{"formula": "RbNp(PO4)2", "sg": "C2/m", "xc": "r2SCAN", "NN P–O separation [Å]": 1.48, "NN Np–O separation [Å]": 2.08, "NN Rb–O separation [Å]": 3.00}
{"formula": "triclinic (C4H4N2)(C6H2O4Cl2)", "sg": "No. 2", "xc": "r2SCAN+rVV10", "volume per atom [Å3/atom]": 11.3, "observed": "volume = 12.31 Å³/atom (275 K, diffraction)"}
{"formula": "triclinic C18H20Cl6N2O2Pt", "sg": "No. 2", "xc": "r2SCAN with spin–orbit coupling", "energy separation of the spin-split valence bands [meV]": 0.00, "spin-splitting coefficient α_VB [eV Å]": 0.00, "conduction-electron spin splitting [meV]": 0.00, "conduction-band spin-splitting coefficient α [eV Å]": 0.00}
{"formula": "hexagonal Sr3Ca2Al5Sn", "sg": "No. 187", "xc": "r2SCAN", "reflectance (λ = 450 nm) [%]": 54, "reflectance (λ = 550 nm) [%]": 55, "reflectance (λ = 633 nm) [%]": 56, "reflectance (λ = 650 nm) [%]": 54}